DFT results

DFT-PBE predicts that NbHfO₄ (space group Cmmm) has a Debye temperature (elastic) of 495.8 K.
PET-MAD-S 1.6 (machine-learned potential) gives ordered InP₀.₂₅Sb₀.₇₅ (space group Pmm2) a Debye temperature (elastic) of 210.4 K.
When Ti (phase not stated) is measured, the Debye temperature is 420 K (low temperature limit). DFT-PBEsol gives titanium (space group Fm3̄m) a Debye temperature (elastic) of 369.4 K.
DFT-PBEsol gives aluminium niobate (space group I4̄m2) a Debye temperature (elastic) of 573.7 K.
PET-OMat-S (machine-learned potential) predicts that SnSi4Ge5 (space group Cm) has a Debye temperature (elastic) of 373.7 K.
Experiment gives SiO2 (P3121) a Debye temperature of 586 K (quartz, single crystal). SevenNet-0 (machine-learned potential) gives quartz (silicon dioxide) (space group P3₁21) a Debye temperature (elastic) of 570.3 K.
Experiment gives Fe (Im-3m) a Debye temperature of 470 K (α). DFT-PBEsol predicts that bcc iron (space group Im3̄m) has a Debye temperature (elastic) of 516.3 K.
Experimentally, NbN (Fm-3m) has a Debye temperature of 363 K (calorimetric, heat capacity). PET-OMat-S (machine-learned potential) predicts that niobium mononitride (space group Fm3̄m) has a Debye temperature (elastic) of 443.4 K.
DFT-PBEsol predicts that CdMg3S3Te (space group P3m1) has a Debye temperature (elastic) of 244.1 K.